Simulation summary

Q: What does PBEsol give for a nanosheet of ordered PtS₀.₅Se₁.₅ (remark: doubtful)?
A: The IP is 5.70 eV.

In the lab, unstrained GaN (P63mc) shows a volume of 11.52 Å³/atom (diffraction).
Task: estimate the GFN1-xTB (tight binding) result for gallium mononitride (GaN) ((112̄0) biaxial strain, ε = +1.2%).
Answer: mean atomic volume 13.2 Å^3/atom